Calculated properties

At the RPBE level, Zr<sub>2</sub>AgB<sub>3</sub> (#166) (compare: mixture) shows a volume in RPBE of 13.11 Å³ per atom and a formation energy in RPBE of -0.736 eV per atom.
At the the RPA on the volume (on r2SCAN's orbitals) level, TbH<sub>3</sub> (#223) shows a volume by the RPA of 8.60 Å³ per atom.
According to DFT-r2SCAN, WBeB (P-6m2) has a shear modulus of 224.6 GPa and a Young's modulus of 534 GPa.
At the DFT-r2SCAN level, VO (#59) shows a volume of 10 Å³ per atom. As measured, VO (Fm-3m) has a volume of 8.57 Å³/atom (diffraction).
At the r2SCAN+D4 level, GaGeTe (#166) shows a net magnetic moment of 0.0 μB per atom.
According to r2SCAN+rVV10, Ag<sub>2</sub>TaSbO<sub>6</sub> (#69) has a density of 6.46 g/cm³, an energy above competing phases of 162 meV/atom and a cohesive energy of 5.03 eV/atom.
According to DFT-r2SCAN, Sr<sub>3</sub>Nb<sub>2</sub>As<sub>4</sub> (#26) has a volume of 27 Å³ per atom.
According to a learned potential, on a structure that the potential relaxed and DFT didn't, AgAlTi<sub>2</sub>O<sub>6</sub> (#12) has a volume by a learned potential, on a structure that it relaxed and DFT didn't of 10.74 Å³ per atom, a formation energy by a learned potential, on a structure that it relaxed and DFT didn't of -2.841 eV per atom and an energy above rivals by a learned potential, on a structure that it relaxed and DFT didn't of 23 meV per atom.